Calculated properties

Ca3AsF3 [Pm-3m, No. 221] by DFT-LDA => atomic volume 20.8 Å^3/atom
MgCdAlGa3O8 [R3m, No. 160] by DFT-LDA => effective mass of electrons 0.26 m0
ZrHfO4 [P-4m2, No. 115], +3.6% uniaxial strain along [110] by DFT (PBE) => theoretical VBM–CBM gap 3.88 eV
Ti [Im-3m] by WC => electronic density of states near the Fermi level (within about 0.2 eV) 2.310 states/eV per atom, average electron speed at the Fermi level 2.964 10⁵ m/s
SnMoS2Se2 [P3m1, No. 156], +1.6% biaxial strain in the (0001) plane by PBE+D3(BJ) => electronic density of states near the Fermi level (within about 0.2 eV) 0.215 states/eV per atom, energy relative to the unstrained structure 4.965 meV per atom, direction-averaged in-plane stress σip (positive for tension) 2.478 GPa
ZrNbTa2Si4 [Pmmm, No. 47] by r2SCAN meta-GGA => electronic density of states near the Fermi level (within about 0.2 eV) 0.401 states/eV per atom
CaSrHf2O6 [P4/mmm, No. 123], at 12 GPa by HSE06@PBE => theoretical lowest direct bandgap 5.911 eV
EuBi3 [P4/mmm, No. 123], +1.5% biaxial strain in the (001) plane, other dimensions held by PET-OMat-S (machine-learned potential) => energy relative to the unstrained structure 4.233 meV per atom, direction-averaged in-plane stress σip (positive for tension) 1.346 GPa
HfO2 [Pca21], -1.5% biaxial strain in the (001) plane by DFT (PBEsol) => cell length a 5.152 Å, lattice parameter b 4.950 Å, c-axis length 5.099 Å, crystal density 10.75 g/cm^3, mean nearest-neighbour distance 2.055 Å, min. O–1NN distance 2.025 Å [measured: unstrained HfO2 (phase not stated): density 10.108 g/cm³ (X-ray diffraction)]
K2S2O4ClF [Pm, No. 6], -3% uniaxial strain along [100] by DFT (PBEsol) => energy relative to the unstrained structure 2.336 meV per atom, stress along the uniaxial loading direction (positive for tension) -1.121 GPa
PbGeSi2O8 [P3m1, No. 156] by DFT (PBEsol) => effective mass of electrons 0.58 m0
TaWCN [Cm, No. 8] by DFT (PBEsol) => atomic volume 10.5 Å^3/atom
Sc7AlN8 [C2/m, No. 12], +2.4% uniaxial strain along [100] by DFT (PBEsol) => energy relative to the unstrained structure 6.163 meV per atom, stress along the uniaxial loading direction (positive for tension) 7.476 GPa
Pb4S2SeTe [P2/m] by HSE06 hybrid DFT => theoretical lowest direct bandgap 0.614 eV
ZrGe2SiTe8 [C2/m] by SevenNet-0 (machine-learned potential) (remark: doubtful: it relaxed to a cell whose proportions differ from the given one's by over 8%) => atomic volume 30.4 Å^3/atom
PtNiGe2 [P21/m, No. 11] by DFT-LDA => electronic density of states near the Fermi level (within about 0.2 eV) 0.353 states/eV per atom
tantalum nitride [P63mc, No. 186], at 8 GPa by DFT (PBE) => atomic volume 12.7 Å^3/atom [measured: TaN (P6/mmm) at ambient pressure: volume 11.28 Å³/atom (diffraction)]
MgZn3O4 [P3m1, No. 156], +2.4% biaxial strain in the (0001) plane by PET-OMAD-S+D3(BJ) (machine-learned potential) => atomic volume 11.8 Å^3/atom
NbMoS4 [P-6m2] by PBE+D3(BJ) => electronic density of states near the Fermi level (within about 0.2 eV) 0.429 states/eV per atom
WMoS4, sheet by DFT (PBEsol) => ionization potential 5.83 eV
YGa2N3 [P-3m1] by DFT (PBE) => atomic volume 11.4 Å^3/atom
AlVO4 [I-4m2], on the lattice of GaVO4 by DFT (PBE) => theoretical VBM–CBM gap 0.59 eV
Sc2Se2Te [I-4m2, No. 119] by DFT (PBEsol) => frequency of the lowest Γ-point optical mode (negative values denote imaginary frequencies) 26.13 cm^-1
GeO2 [P6322] by HSE06@PBE => theoretical VBM–CBM gap 5.17 eV [measured: GeO2 (amorphous): optical gap 5.6 eV (absorption edge, fused glass)]
G-phase Ti6Co16Si7 by DFT (PBE) => E_f -0.62 eV per atom
cristobalite-type BPO4 [I-4] by mBJ => effective mass of electrons 0.68 m0
SnSrTi2O6 [Fm-3m] by DFT (PBE) (remark: doubtful: it includes the strain energy of another functional's geometry) => E_f -2.66 eV per atom
BTO [Amm2, No. 38] by HSE06 hybrid DFT => theoretical lowest direct bandgap 3.992 eV [measured: BaTiO3 (P4mm): smallest direct gap 3.05 eV (298 K, optical absorption)]
Ruddlesden–Popper Li2SrNb2O7 [I4/mmm, No. 139], +1.5% uniaxial strain along [001] by HSE06@PBE => theoretical lowest direct bandgap 3.950 eV
tungsten triselenide [P6/mmm, No. 191] by PBE+D3(BJ) => electronic density of states near the Fermi level (within about 0.4 eV) 0.744 states/eV per atom, relative energy E_rel (reference: P-421m structure) 137.9 meV per atom
MnP2GeSe6, two-dimensional structure by DFT-LDA => net magnetic moment μ 0.50 Bohr magnetons per atom
TaNb2PO10 [P4mm, No. 99], on the lattice of TaNb2VO10 by DFT (PBEsol) => effective mass of electrons 0.39 m0